Computed values

With r2SCAN meta-GGA, we obtain for the neutral oxygen vacancy (V_O) (site 2 of 3) in α-EuB3O6 (40-site supercell) an average DOS within approximately ±0.4 eV of the Fermi level of 0.239 states/eV per atom, a spin polarization P close to the Fermi level of 100 %, a net spin magnetization integrated over the cell of 26 μ_B and a max. atomic spin moment ms of 6.257 μ_B. Calculations on SrBiO2Br [P21/m] with HSEsol yield a calculated VBM–CBM gap of 4.54 eV. With SevenNet-0 (machine-learned potential), we obtain for CaZn2TeO6 [R3, rhombohedral] an E_form of -1.68 eV/atom. With r2SCAN meta-GGA, we obtain for SrRuO3 [P6_3/mmc, hexagonal] an E_form of -2.04 eV/atom. Calculations on a substitutional germanium impurity at the phosphorus site (Ge_P) in CrPS4 [C2/m, monoclinic] (substitution level 1/6) with r2SCAN meta-GGA yield a calculated width of the largest electronic gap close to EF of 1.059 eV and a calculated E_gap (HOMO-LUMO) of 0.188 eV. In experiments on undoped CrPS4 (C2/m), the optical gap is 1.4 eV (optical absorption edge). With HSE06 hybrid DFT, we obtain for the (10-10) Zr3CoNi2Al3 surface [P-62m, hexagonal] (slab thickness = 17.6 Å) (remark: doubtful: it includes the strain energy of another functional's geometry) a surface energy per unit area of 2.18 J/m². With r2SCAN meta-GGA, we obtain for Zr2HfMoC4 [P2/m] a cell parameter a of 5.621 Å, a b-axis length of 3.245 Å, a c lattice constant of 5.621 Å, a density of 8.659 g/cc, a mean distance to the closest neighbouring atom of 2.268 Å and an average distance d_avg from Hf to the 6 nearest atoms of 2.283 Å. Calculations on MgMnCr4Se8 [I-4m2, tetragonal] with r²SCAN+rVV10 yield a max. atomic spin moment ms of 4.356 μ_B. With PET-OMAD-S (machine-learned potential), we obtain for the (100) ordered Sr0.8Ca0.2S surface [I4/mmm, tetragonal] (slab thickness = 8.4 Å) a surface energy per unit area of 0.86 J/m². With SevenNet-0 (machine-learned potential), we obtain for Sc2In3 [P4/m, tetragonal] a wavenumber of the lowest-lying optical phonon at the Brillouin zone centre (negative if imaginary) of 56.96 cm⁻¹. With HSE06 hybrid DFT, we obtain for a substitutional sulfur impurity at the oxygen site (S_O) (next to 2 Ge and 1 Ti) in ordered Hf0.5Ti0.5GeO4 [Pmmm, orthorhombic] (substitution level 1/32) a calculated width of the largest electronic gap close to EF of 2.734 eV and a calculated E_gap (HOMO-LUMO) of 2.734 eV. With HSE06 hybrid DFT, we obtain for TaNb2Mo2Si10 [Fmmm, orthorhombic] (remark: doubtful: it includes the strain energy of another functional's geometry) an E_form of -0.49 eV/atom.